Simulation summary

SnGeSi2O8 in Pmmm, +0.5% uniaxial strain along [010] by DFT-PBEsol => mean atomic volume 9.4 Å³ per atom
NiAs-type SnCu, under 6 GPa by DFT-PBEsol => mean atomic volume 17.3 Å³ per atom [measured: SnCu (P63/mmc) at ambient pressure: volume 19.33 Å³/atom (diffraction)]
15R-ZnS in R3m, started as R3m (form 2) by Stillinger-Weber (force field) => mean atomic volume 19.7 Å³ per atom [measured: volume 19.85 Å³/atom (15-layer polytype, diffraction)]
Ga6AsSb5 in Cm, No. 8, under biaxial strain of +0.5% in the (001) plane by DFT (r2SCAN) => mean atomic volume 28.0 Å³ per atom
AsRuO3 in R3m by PET-MAD-S 1.6 (machine-learned potential) => mean atomic volume 13.4 Å³ per atom
EuNb2O6 (europium niobium oxide) in P4/mmm, No. 123, under uniaxial strain of -1% in the [001] direction by DFT-PBEsol => mean atomic volume 13.5 Å³ per atom
SnC2SiO8 in Immm, No. 71 by MACE-MPA-0 (machine-learned potential) (remark: doubtful: it relaxed to a cell whose proportions differ from the given one's by over 8%) => mean atomic volume 11.3 Å³ per atom
YLuO3 in R3c by DFT-PBEsol => mean atomic volume 13.8 Å³ per atom
ordered Si0.5Sn0.5 in Cm, No. 8, under biaxial strain of +1% in the (010) plane by DFT-PBE => mean atomic volume 28.4 Å³ per atom
C54 TiSi2 in Fddd, +3.6% biaxial strain in the (001) plane by DFT-PBEsol => mean atomic volume 14.7 Å³ per atom [measured: unstrained TiSi2 (Fddd): volume 14.14 Å³/atom (diffraction)]
TaVO5 (tantalum vanadium oxide) in Pm, No. 6, under 20 GPa by PET-OMAD-S (machine-learned potential) => mean atomic volume 10.4 Å³ per atom [measured: TaVO5 (Pnma) at ambient pressure: volume 16.19 Å³/atom (diffraction)]
ordered Sn0.5Ge0.125Si0.375 in Pmm2, No. 25 by DFT (LDA) => mean atomic volume 26.9 Å³ per atom
chromium diselenide (CrSe2) in P-3m1, No. 164, under biaxial strain of -1.5% in the (0001) plane by DFT (LDA) => mean atomic volume 18.4 Å³ per atom
ordered NaBr0.75Cl0.25 in Pm-3m, No. 221, under biaxial strain of +2% in the (001) plane by optB88-vdW => mean atomic volume 26.5 Å³ per atom
ordered Ga0.5Al0.5N in P3m1, No. 156 by PET-MAD-S 1.6 (machine-learned potential) => mean atomic volume 10.9 Å³ per atom
ordered Na0.5Li0.5C in C2, No. 5 by PET-OMAD-S (machine-learned potential) => mean atomic volume 15.1 Å³ per atom